DFT results

At the DFT (r2SCAN) level, Sn2C3Si3 (Pm) shows a theoretical Eg of 0.0 eV. At the DFT (LDA) level, NbCrMo4N6 (P3m1) shows a net spin moment of 0.0 μ_B/atom. According to DFT (PBEsol), tetragonal Li2PbPBi (P4mm) has a ΔEf of -0.2 eV per atom. At the MEAM (force field) level, orthorhombic CSi7 (Amm2) ((100) biaxial strain, ε = +1.2%) shows a V/N of 18 Å^3/atom. Experimentally, Gd2O3 (Ia-3) has a bulk modulus of 125 GPa (powder, equation of state). According to PET-OMat-S+D3(BJ) (machine-learned potential), hexagonal gadolinium oxide has an incompressibility of 138 GPa. According to DFT (PBEsol), orthorhombic Sc3V3Bi2 (Amm2) (under 2 GPa) (remark: doubtful) has a density of states N(E) averaged over approximately EF ± 0.2 eV of 1.155 states/eV per atom. At the MACE-MPA-0 (machine-learned potential) level, orthorhombic CdZnGe4O10 (Amm2) shows a ΔEf of -1.6 eV per atom. According to GFN1-xTB (tight binding), rhombohedral Pb4GeSeTe4 (R3m) ((0001) biaxial strain, ε = +0.8%) has a V/N of 29 Å^3/atom.